Calculated properties

crystal & symmetry & case & functional & remark & computed direct band gap [eV] & experiment \\
\hline
InAlP$_{2}$ & No. 115 & uniaxial strain ∥ [110]: +1%, transverse dimensions constant & GW (G0W0 from PBE) & - & 2.202 & Al0.5In0.5P (alloy, F-43m): smallest direct gap 2.61 eV (film, 6e+17 carriers per cm³, p-type cladding layer in laser structure, photoreflectance) \\
Ca3PCl3 & Pm-3m & - & HSE06@PBE & - & 2.857 & - \\
MgSn$_{5}$O$_{6}$ & No. 99 & fixed CdSn$_{5}$O$_{6}$ cell & DFT-PBE & - & 1.613 & - \\
K2CdSiSe4 & I-4 & +1.5% uniaxial strain along [110], other dimensions held & DFT-PBE & - & 1.958 & - \\
InGaSSe & No. 187 & 4 GPa & DFT (LDA) & - & 0.578 & - \\
anatase-type zirconium(IV) oxide & - & fixed SnO$_{2}$ cell & HSE06@PBE & - & 6.044 & unstrained ZrO2 (monoclinic, P21/c): smallest direct gap 5.3 eV (electron energy loss spectroscopy) \\
CsRbCd$_{2}$F$_{6}$ & No. 225 & ε_[111] = +1%, uniaxial & mBJ & - & 6.279 & - \\
thallium arsenic selenide & No. 160 & - & B3PW91 & - & 1.192 & band gap 1.3 eV \\
AlN & F-43m & at 3 GPa & GW (G0W0 from LDA) & - & 6.012 & AlN (F-43m): smallest direct gap 5.93 eV (film, spectroscopic ellipsometry) \\
yttrium oxyselenide & No. 164 & ε_[0001] = +2%, uniaxial & HSE06@PBE & - & 3.200 & - \\
TaNbO5 & Pm & -0.75% uniaxial strain along [100] & GW (G0W0 from PBE) & - & 3.587 & - \\
elemental selenium & No. 154 & 4.5 GPa & DFT-PBE & doubtful: the gap is so narrow that the bands may be crossed or inverted & 0.083 & Se (β, P21/c) at ambient pressure: band gap 1.74 eV \\
Cs2Se3 & Cmc21 & - & GW (G0W0 from PBE) & - & 1.848 & - \\
indium orthotantalate & No. 13 & fixed GdTaO$_{4}$ cell & HSE03 & - & 4.217 & - \\
P$_{2}$TeO$_{8}$ & No. 58 & - & DFT-PBE & - & 0.157 & - \\
Sc$_{2}$InN$_{3}$ & No. 71 & - & LAK & - & 2.284 & - \\